Computed values

CoCu in P$\bar{6}$m2; GGA-PBEsol; a-axis length: 2.456 Å; unit-cell parameter c: 4.172 Å; theoretical density: 9.332 g cm⁻³; mean NN distance: 2.456 Å
LiVAsO5 in Pnma, +1.5% uniaxial strain along [100]; PBE+U; total magnetic moment per atom: 0.12 μ_B/atom
NbCoCu in Imma; GGA-PBEsol; volume per atom: 12.8 Å³ per atom
HgZnSe2 in P3m1, on the lattice of HgZnS2; Stillinger-Weber (force field) (remark: without LO-TO splitting); highest-frequency Γ mode without LO–TO splitting: 357 cm⁻¹
ScGe2TaO6 in Fm-3m; LDA (remark: doubtful); orientationally averaged effective hole mass (harmonic average): 1.553 m₀
beta-tin germanium in I4$_1$/amd; revTPSS; DOS within ~0.2 eV of E$_F$: 0.372 states/eV per atom; average electron speed at the Fermi level: 13.99 10⁵ m/s
WZ gallium arsenide, under uniaxial strain of +3.6% in the [0001] direction; GFN1-xTB (tight binding); lowest zone-center optical phonon frequency (negative if imaginary): 50.40 cm⁻¹
MnFe$_3$ in P$\bar{6}$m2; SevenNet-l3i5 (machine-learned potential); ΔH$_f$: -0.05 eV atom⁻¹
LaSi2 in P4332; GGA-PBE; volume per atom: 22.3 Å³ per atom
antimony(III) telluride in R$\bar{3}$m, under biaxial strain of -1% in the (0001) plane; PBE+D3(BJ); lowest zone-center optical phonon frequency (negative if imaginary): 52.04 cm⁻¹
Y$_2$TaNbO$_8$ in P2; GGA-PBEsol; m$_e$*: 2.61 m₀
SiGe in P3m1, under biaxial strain of +3.6% in the (0001) plane; Tersoff (force field); ΔE vs. the undeformed cell: 32.30 meV/atom; average of the two in-plane principal stresses (tension taken as positive): 6.391 GPa
Mg$_3$Cd$_2$O$_5$ in I4/mmm, under biaxial strain of -1.2% in the (100) plane; vdW-DF-cx; ΔE vs. the undeformed cell: 2.880 meV/atom; average of the two in-plane principal stresses (tension taken as positive): -3.406 GPa
Pb$_2$BiPO$_6$ in P4/mmm; MACE-MPA-0 (machine-learned potential); lowest zone-center optical phonon frequency (negative if imaginary): -574.6 cm⁻¹
Sc$_2$InN$_3$ in Immm, under biaxial strain of -2.4% in the (001) plane; HSE; calculated E$_{gap}$: 2.09 eV
InGaS$_2$ in P$\bar{6}$m2; PET-OMat-S+D3(BJ) (machine-learned potential); bulk modulus B: 33 GPa
TaMnSb in Pnma; GGA-PBE; volume per atom: 17.2 Å³ per atom
YInN$_2$ in R$\bar{3}$m; GGA-PBEsol; ΔH$_f$: -0.88 eV atom⁻¹
MgCd4Zn3O8 in Pm, -1.2% uniaxial strain along [001]; LDA; m$_e$*: 0.10 m₀
BaSrZrTiO$_6$ in Pmmm; WC; volume per atom: 13.3 Å³ per atom
Co in Fm-3m, no spin; GGA-PBE; volume per atom: 10.4 Å³ per atom; vs measured: Co (Fm-3m): volume = 11.17 Å³/atom (diffraction)
wurtzite lithium fluoride, under biaxial strain of -2% in the (0001) plane; GGA-PBEsol; static dielectric constant κ: 4.2; vs measured: unstrained LiF (Fm-3m): static permittivity = 9 (298 K)
wurtzite InP in P63mc; HSE; calculated E$_{gap}$: 1.54 eV; vs measured: InP (P63mc): band gap = 1.42 eV (nanostructure, 300 K, photoluminescence)
Cu$_3$Mn in Pmmm; r²SCAN (remark: not the ground state); DOS within ~0.2 eV of E$_F$: 0.411 states/eV per atom; average electron speed at the Fermi level: 6.246 10⁵ m/s; near-E$_F$ spin polarization: -32.10 %; highest spin magnetic moment among all atomic sites: 3.846 μB
Na$_2$Bi$_2$S$_3$Se in Imm2; SCAN; calculated E$_{gap}$: 0.74 eV
InAl4P2As3 in R3m; LAK; m$_e$*: 0.36 m₀
PtSSe, sheet; PET-OMAD-S (machine-learned potential); ΔH$_f$: -0.38 eV atom⁻¹
Ga$_2$Al$_2$SnO$_8$ in C2/m, under biaxial strain of -1% in the (001) plane; GGA-PBEsol; distance from aluminum to the furthest atom in its first coordination sphere: 2.017 Å; strain along the (001) plane normal: 0.634 %
layered perovskite KLaTiO$_4$; HSE; calculated E$_{gap}$: 4.04 eV; vs measured: band gap = 4.09 eV (powder)
PbSnSTe in R3m, under biaxial strain of -0.5% in the (0001) plane; LDA; volume per atom: 27.2 Å³ per atom
InBP$_2$ in P$\bar{4}$m2; PET-MAD-S 1.6 (machine-learned potential); lowest zone-center optical phonon frequency (negative if imaginary): 142.2 cm⁻¹
WMoSe$_3$Te in P3m1, uniaxial strain ∥ [1$\bar{1}$00]: -2.25%, transverse dimensions constant; PBE+D3(BJ); ΔE vs. the undeformed cell: 6.401 meV/atom; stress along the uniaxial loading direction (positive for tension): -4.382 GPa